- In2GaAuO6 (P-1): MACE-MPA-0 (machine-learned potential) volume per atom 12.1 Å³ per atom
- YGa3N4 (I-42m, tetragonal): EV93 direction-averaged optical dielectric constant 6.163, zero-frequency electronic refractive index (directional average) 2.483, linear birefringence (e-ray index minus o-ray index) -0.007
- BiGaO2S (P4mm, tetragonal): SevenNet-l3i5+D3(BJ) (machine-learned potential) volume per atom 16.0 Å³ per atom
- Al3N2As (P6_3mc, hexagonal): PBEsol softest optical mode frequency at q = 0 (negative if unstable) 40.72 cm^-1
- cubic antiperovskite Sr3SiO (Pm-3m): BEEF-vdW (remark: without LO-TO splitting) highest phonon wavenumber at q = 0 (without LO–TO splitting) 281 cm^-1
- C16 Zr2Ni (I4/mcm), +0.75% uniaxial strain along [110]: HSE06 calculated E_gap 0.00 eV [observed: unstrained Zr2Ni (I4/mcm): band gap = 0 eV (a metal, no gap)]
- Hf2TaSe3Te3 (P3m1, trigonal): r2SCAN calculated E_gap 0.00 eV
- Pt2InF8 (C2/m, monoclinic), ε_biax = +2% in the (010) plane: PET-OMat-S (machine-learned potential) volume per atom 16.9 Å³ per atom